- ZrCrN2 (R-3m): MACE-MPA-0 (machine-learned potential) (remark: without LO-TO splitting) highest phonon wavenumber at q = 0 (without LO–TO splitting) 461 cm-1
- Mg3PbS4 (Pm-3m): DFT (PBE) (remark: without LO-TO splitting) highest phonon wavenumber at q = 0 (without LO–TO splitting) 251 cm-1
- GaAlP2 (P3m1), on the lattice of GaAlAs2: DFT (PBE) (remark: without LO-TO splitting) highest phonon wavenumber at q = 0 (without LO–TO splitting) 364 cm-1
- CuAl (P-6m2), uniaxial strain ∥ [0001]: -2.25%, transverse dimensions constant: DFT (LDA) (remark: without LO-TO splitting) highest phonon wavenumber at q = 0 (without LO–TO splitting) 345 cm-1
- SnSiO4 (Cmmm), +3% biaxial strain in the (001) plane, other dimensions held: PBE+D3 (remark: without LO-TO splitting) highest phonon wavenumber at q = 0 (without LO–TO splitting) 730 cm-1
- GeS, sheet, -0.75% uniaxial strain along a shortest lattice vector: SevenNet-0 (machine-learned potential) (remark: without LO-TO splitting) highest phonon wavenumber at q = 0 (without LO–TO splitting) 226 cm-1
- SrLaGaO4 (I4mm), in the unit cell of SrLaAlO4: MACE-MPA-0 (machine-learned potential) (remark: without LO-TO splitting) highest phonon wavenumber at q = 0 (without LO–TO splitting) 691 cm-1; vs experiment: unstrained SrLaGaO4 (alloy, I4/mmm): highest zone-centre phonon 663.2 cm⁻¹ (300 K, infrared reflectance fit)
- B3P2As (I-4m2), under uniaxial strain of +0.5% in the [100] direction: DFT (PBEsol) (remark: without LO-TO splitting) highest phonon wavenumber at q = 0 (without LO–TO splitting) 780 cm-1
- Ta2AsP (P-6m2), +2% uniaxial strain along [11-20]: DFT (PBEsol) (remark: without LO-TO splitting) highest phonon wavenumber at q = 0 (without LO–TO splitting) 377 cm-1
- wurtzite AlAs (P63mc), uniaxial strain ∥ [1-100]: +1.5%, transverse dimensions constant: DFT (LDA) (remark: without LO-TO splitting) highest phonon wavenumber at q = 0 (without LO–TO splitting) 358 cm-1; vs experiment: unstrained AlAs (zinc blende, F-43m): highest zone-centre phonon 363 cm⁻¹ (Raman)
- ordered W0.5Mo0.5S2, 2D slab: Stillinger-Weber (force field) (remark: without LO-TO splitting) highest phonon wavenumber at q = 0 (without LO–TO splitting) 498 cm-1
- B2 CsBr, under 3 GPa pressure: r2SCAN+D3(BJ) (remark: without LO-TO splitting) highest phonon wavenumber at q = 0 (without LO–TO splitting) 105 cm-1; vs experiment: CsBr (Pm-3m) at ambient pressure: highest zone-centre phonon 76.39 cm⁻¹ (measured phonon dispersion)
- NbSiC2 (P3m1): PET-OMat-S (machine-learned potential) (remark: without LO-TO splitting) highest phonon wavenumber at q = 0 (without LO–TO splitting) 778 cm-1
- ordered Mo0.75W0.25S2 (Imm2): MACE-MPA-0+D3(BJ) (machine-learned potential) (remark: without LO-TO splitting) highest phonon wavenumber at q = 0 (without LO–TO splitting) 485 cm-1
- RbNbO3 (Amm2), in the unit cell of KNbO3: SevenNet-l3i5 (machine-learned potential) (remark: without LO-TO splitting) highest phonon wavenumber at q = 0 (without LO–TO splitting) 593 cm-1
- Mg2ZnO3 (P-3m1), under uniaxial strain of -2.4% in the [0001] direction: DFT (PBE) (remark: without LO-TO splitting) highest phonon wavenumber at q = 0 (without LO–TO splitting) 607 cm-1